Computed values

PtS (space group No. 131), +2% (001) biaxial strain
functional: PW91
remark: without LO-TO splitting
highest-frequency Γ mode without LO–TO splitting: 451 cm-1

3R-MoSe2 (space group R3m), +1.5% biaxial strain in the (0001) plane
functional: PBE+D3(BJ)
remark: without LO-TO splitting
highest-frequency Γ mode without LO–TO splitting: 341 cm-1
expt.: MoSe2 (2H, P63/mmc): highest zone-centre phonon 353 cm⁻¹ (few layers, film, 2 layers, 300 K, confocal Raman)

In2AlN2As (space group No. 156)
functional: PET-OMat-S (machine-learned potential)
remark: without LO-TO splitting
highest-frequency Γ mode without LO–TO splitting: 553 cm-1

Mg3PdCu8 (space group No. 115)
functional: MACE-MPA-0 (machine-learned potential)
remark: without LO-TO splitting
highest-frequency Γ mode without LO–TO splitting: 298 cm-1

MoSeTe, sheet, strained -2.4% along both in-plane axes
functional: Stillinger-Weber (force field)
remark: without LO-TO splitting
highest-frequency Γ mode without LO–TO splitting: 378 cm-1

ordered InP0.5As0.5 (space group No. 115), uniaxially strained by +1.5% along [001]
functional: DFT (PBEsol)
remark: without LO-TO splitting
highest-frequency Γ mode without LO–TO splitting: 291 cm-1

BiSbSe2Te (space group No. 160)
functional: DFT-LDA
remark: without LO-TO splitting
highest-frequency Γ mode without LO–TO splitting: 181 cm-1
expt.: highest zone-centre phonon 186.6 cm⁻¹ (5 K, polarised Raman scattering)

ordered W0.5Mo0.5Se2, sheet, uniaxial strain εxx = +0.8%, x ∥ shortest lattice vector
functional: PET-OMat-S (machine-learned potential)
remark: without LO-TO splitting
highest-frequency Γ mode without LO–TO splitting: 331 cm-1

Li2BiGaO4 (space group No. 164)
functional: DFT (PBEsol)
remark: without LO-TO splitting
highest-frequency Γ mode without LO–TO splitting: 900 cm-1

Ru
functional: DFT (PBE)
remark: without LO-TO splitting
highest-frequency Γ mode without LO–TO splitting: 253 cm-1

zinc-blende GaP (space group F-43m), -3% biaxial strain in the (001) plane
functional: PET-OMat-S (machine-learned potential)
remark: without LO-TO splitting
highest-frequency Γ mode without LO–TO splitting: 362 cm-1
expt.: unstrained GaP (F-43m): highest zone-centre phonon 366 cm⁻¹ (300 K, infrared reflectivity)

ordered W0.5Mo0.5SSe (space group No. 187), +2% strain along the [1-100] axis, no transverse cell relaxation
functional: PBE+D3(BJ)
remark: without LO-TO splitting
highest-frequency Γ mode without LO–TO splitting: 419 cm-1